compound; symmetry; case; method; remark; result; expt.
Ca4SnAs; P4/mmm; -; HSE; -; electronic density of states near the Fermi level (within about 0.2 eV) 0.368 states/eV per atom; -
MgZnSSe; Pmm2; -; r²SCAN; -; mean atomic volume 22.7 A^3/atom; -
triclinic CaAgGaSe2S; P1; -; GW (G₀W₀@r2SCAN); -; computed E_g^dir 2.624 eV; -
hexagonal MnB2; P63/mmc; -; r2SCAN+rVV10; -; mean atomic volume 7.9 A^3/atom; MnB2 (P6/mmm): volume = 7.92 Å³/atom (diffraction)
orthorhombic ordered In0.25Ga0.75P; Pmm2; -; PET-OMat-S (machine-learned potential); -; E_f -0.36 eV/atom; -
monoclinic Cd2Si2BiAs3; C2; -; GGA-PBEsol; -; computed electronic band gap 0.00 eV; -
rhombohedral ZnSiN2; R3m; applied [1-100]–[0001] shear of +4.5%; DD-r2SCANH; -; computed electronic band gap 2.36 eV; -
rhombohedral ordered AlP0.8Sb0.2; R3m; +0.5% equibiaxial strain in (0001); r²SCAN; "doubtful: the differences between the cells may be largely numerical noise or rounding; without LO-TO splitting"; top zone-centre optical mode 466 cm⁻¹; -
trigonal ordered Si0.5Ge0.5; P-3m1; +1.5% equibiaxial strain in (0001); PET-OMat-S (machine-learned potential); -; mean atomic volume 22.5 A^3/atom; -
monoclinic Y6AsPS4; C2/m; -; GGA-PBEsol; -; bulk modulus K 96 GPa; -
monoclinic MnPdNi10; C2/m; -; MACE-MPA-0 (machine-learned potential); -; mean atomic volume 11.5 A^3/atom; -
Mo2CrMn3; R-3m; -; r2SCAN+rVV10; doubtful: the reference from which the result counts may be unsound; E_f 0.21 eV/atom; -